Cd3STe2 (Imm2), -2% (001) biaxial strain by DFT-r2SCAN => theoretical Eg^dir 0.941 eV
Bi2S3 (P-421c) by DFT-HSE06 => theoretical Eg^dir 2.000 eV [experimental value: Bi2S3 (Pnma): smallest direct gap = 1.7 eV (electrodeposited film)]
ScAl3N4 (P3m1) by DFT-HSE06 => theoretical Eg^dir 4.235 eV
zinc-blende BeSe (F-43m), +1.6% equibiaxial strain in (110), other strain components zero by DFT-HSE06 => theoretical Eg^dir 5.041 eV [experimental value: unstrained BeSe (zincblende, F-43m): smallest direct gap = 5.5 eV (direct gap at zone centre)]
MgZnSe2 (Pmn21) by DFT-r2SCAN => theoretical Eg^dir 2.417 eV
tetragonal scheelite BiVO4, uniaxial strain ε = -1% along [001] by DFT-HSE06 => theoretical Eg^dir 3.347 eV
rhombohedral Se (R-3), at a pressure of 6 GPa by HSE06+D3 => theoretical Eg^dir 1.806 eV [experimental value: Se (P3221) at ambient pressure: smallest direct gap = 1.95 eV (at an unstated temperature)]
Cu2Al2S3Te (C2), +2.25% (100) biaxial strain by DFT-HSE06 => theoretical Eg^dir 2.301 eV